Simulation summary

Sn3N4 (I-43d, no. 220) / GGA-PBEsol / E_f 0.2 eV atom⁻¹
TiO2 (I4/m, no. 87) / GGA-PBEsol / unit cell dimension a 8.669 Å / length of lattice vector c 3.767 Å / crystallographic density Dx 3.747 g cm⁻³ / mean nearest-neighbor separation 1.846 Å [experiment: a = 10.161, c = 2.97 Å (hollandite TiO2(H)), density 3.46 g/cm³ (hollandite TiO2(H))]
La2Y2Lu2O9 (P3m1, no. 156) / HSEsol / calculated smallest valence-to-conduction band gap at the same k-point 5.246 eV
MgCd3Zn3Se7 (R3m) / PET-OMat-S (machine-learned potential) (remark: without LO-TO splitting) / highest phonon wavenumber at q = 0 (without LO–TO splitting) 301 1/cm
Cu2FeSnS4 (Fmm2, no. 42), under biaxial strain of +3% in the (001) plane, other dimensions fixed / SevenNet-l3i5 (machine-learned potential) / strain energy per atom 14.81 meV per atom / average in-plane stress (tensile positive) 3.602 GPa
B3 BeSe, -3.6% uniaxial strain parallel to [111] / GGA-PBEsol (remark: without LO-TO splitting) / highest phonon wavenumber at q = 0 (without LO–TO splitting) 543 1/cm [experiment: BeSe (F-43m): highest zone-centre phonon 501 cm⁻¹ (film, Raman scattering)]
VSnS4 (P2/m, no. 10), biaxial ε∥ = -1.5%, (100) plane / PBE+D3(BJ) (remark: not the ground state) / V/N 19 Å³ per atom
P, sheet, -1.6% biaxial strain in its plane / GGA-PBE / mean nearest-neighbor separation 2.206 Å / thickness between the outermost atoms 2.117 Å / minimum first-shell coordination distance d_min of P 2.206 Å / longest P bond length in the first coordination shell 2.257 Å
Ca3Cu2O4Cl2 (I4/mmm, no. 139), biaxial ε∥ = -1%, (001) plane / GGA-PBEsol / V/N 14 Å³ per atom
bcc W / DFT-LDA / elastic constant C44 145.9 GPa / Voigt-Reuss-Hill Poisson ratio ν_VRH 0.301 / longitudinal sound velocity vl (polycrystalline) 5.293 km/s / S-wave velocity of the polycrystalline material 2.822 km/s / Debye temperature derived from elastic moduli 377.3 K [experiment: C44 151 GPa (bcc, single crystal, 298 K), Poisson's ratio 0.28 (bulk), longitudinal speed of sound 5174 m/s (bcc, 298 K), transverse speed of sound 2.89 km/s (ultrasonic), Debye temperature 400 K (bcc)]
NaSr2O6Br (Fm-3m) / MACE-MPA-0 (machine-learned potential) / bulk elastic modulus 92 GPa
CdCu3Sn2O8 (Imm2, no. 44) / MACE-MPA-0 (machine-learned potential) / E_f -1.2 eV atom⁻¹